Calculated properties

At the PET-OMat-S+D3(BJ) (machine-learned potential) level, PbSn3O4 (#38) shows a cell volume per atom of 18 Å^3/atom.
When Si2N2O (Cmc21) is measured, the volume is 11.81 Å³/atom (diffraction). According to r2SCAN, disilicon dinitride oxide (#36) has a cell volume per atom of 12 Å^3/atom.
At the r2SCAN+rVV10 level, WMoSe4 (#51) shows a cell volume per atom of 21 Å^3/atom.
At the PET-OMAD-S (machine-learned potential) level, MgZn2S2Se (P3m1) shows a cell volume per atom of 21 Å^3/atom.
According to PET-OMat-S+D3(BJ) (machine-learned potential), Cd2SeS (#115) has a cell volume per atom of 27 Å^3/atom.
According to MACE-MPA-0 (machine-learned potential), Sc3AlIn2N6 (#12) has a cell volume per atom of 11 Å^3/atom.
According to PBEsol+U, VNbO5 (#1) has a cell volume per atom of 13 Å^3/atom.
At the PET-OMat-S (machine-learned potential) level, SrCaTi2O6 (#225) shows a cell volume per atom of 12 Å^3/atom.